DFT results

We ran r2SCAN+rVV10 on CuNa₂As (space group Cmcm, orthorhombic) and found that its V/N is 20.2 Å3/atom.
We ran r2SCAN on Co₄Sr₆O₁₃ (space group Cmmm, orthorhombic) and found that its ρ is 5.35 g/cc, its energy relative to competing phases is 54 meV per atom and its cohesive energy E_c is 5.11 eV atom⁻¹.
When L12 Pd₃Fe is calculated with r2SCAN, the compression modulus is 187 GPa. In the lab, Pd3Fe (Pm-3m) shows a bulk modulus of 188 GPa (atomically ordered cubic (Cu3Au type), single crystal, high-pressure single-crystal neutron diffraction).
We ran r2SCAN on Ba5Bi3O (space group Pnma) and found that its theoretical bandgap energy is 0.00 eV.
When the (202̄1) surface plane of ZnIrNb (space group P6̄2m, hexagonal) is calculated with r2SCAN, the specific surface energy is 2.25 J m⁻².
When GeSiS₄ (space group I222, orthorhombic) is calculated with HSE06, the magnetization M is 0.00 μ_B/atom.
When SnAlTi₆ (space group P6̄m2, hexagonal) is calculated with r2SCAN, the ρ is 5.21 g/cc, the energy relative to competing phases is 15 meV per atom, the cohesive energy E_c is 4.65 eV atom⁻¹ and the Fermi-level density of states is 0.66 per eV per atom.
We ran r2SCAN on Ti2SnO6 (space group P42/mnm) and found that its hole self-trapping energy is 0.19 eV and its separation between the STH level and the top of the valence band is 1.19 eV.
When α-titanium (space group P6₃/mmc, hexagonal) (spin polarization neglected) is calculated with r2SCAN+rVV10, the ρ is 4.63 g/cc, the cohesive energy E_c is 4.90 eV atom⁻¹ and the Fermi-level density of states is 0.803 per eV per atom. In experiments on Ti (P63/mmc), the cohesive energy is 4.85 eV per atom (0 K). In experiments on Ti (α (hcp), P63/mmc), the density is 4.54 g/cm³ (293 K).
When Bi₄Au₂Ra (space group P4₂/mnm, tetragonal) is calculated with r2SCAN+rVV10, the G is 15 GPa and the Young's modulus is 40 GPa.
We ran r2SCAN on Ga₂Pt₄Ca (space group I4/mmm, tetragonal) and found that its ΔH_f is -0.67 eV atom⁻¹.
When Zn₃V₃N (space group Fd3̄m, cubic) is calculated with r2SCAN, the ρ is 7.23 g/cc, the energy relative to competing phases is 48 meV per atom, the cohesive energy E_c is 3.82 eV atom⁻¹ and the Fermi-level density of states is 0.65 per eV per atom.
When scheelite-type CaMoO4 (space group I41/a) is calculated with r2SCANh, the magnetization M is 0.00 μ_B/atom.
When the (100) surface of Sc5MgAu6 (space group Immm) is calculated with r2SCAN+rVV10, the work function φ is 3.82 eV.
We ran r2SCAN+rVV10 on PtLiSb₂ (space group P3̄m1, trigonal) and found that its compression modulus is 55 GPa.
When Mg3ZnTe4 (space group P-4m2) is calculated with r2SCAN+rVV10, the G is 15 GPa and the Young's modulus is 40 GPa.